Calculated properties

formula	symmetry	case	functional	remark	result	expt.
gamma-MoC	#187	+0.75% strain applied along the [11-20] axis	PBEsol	-	c lattice constant 2.803 Å; ρ 8.788 g cm⁻³; mean nearest-neighbor separation 2.180 Å; d_min(C–first shell) 2.180 Å; maximum distance from C to its first-shell neighbors 2.185 Å; mean strain normal to the load axis -0.166 %	unstrained MoC (WC type, P-6m2): density 8.774 g/cm³ (298 K, theoretical, from lattice constants); unstrained MoC (hexagonal, P-6m2): a = 2.901, c = 2.786 Å (diffraction database reference)
trigonal ordered In0.5Al0.5N	#156	(10-10) biaxial strain, ε = -2.4%	PBEsol	-	c lattice constant 5.323 Å; ρ 5.619 g cm⁻³; mean nearest-neighbor separation 1.932 Å; d_min(N–first shell) 1.846 Å; maximum distance from N to its first-shell neighbors 2.147 Å; strain perpendicular to the (10-10) plane 1.983 %	-
rhombohedral AlGaO3	#160	(0001) biaxial strain, ε = +1%	rev-vdW-DF2	doubtful	c lattice constant 18.83 Å; strain perpendicular to the (0001) plane -3.534 %	-
rhombohedral Al2NP	#160	(0001) biaxial strain, ε = -0.8%	PBE+D3(BJ)	-	c lattice constant 17.43 Å; ρ 2.797 g cm⁻³; mean nearest-neighbor separation 2.020 Å; d_min(P–first shell) 2.239 Å; maximum distance from P to its first-shell neighbors 2.332 Å; strain perpendicular to the (0001) plane 0.369 %	-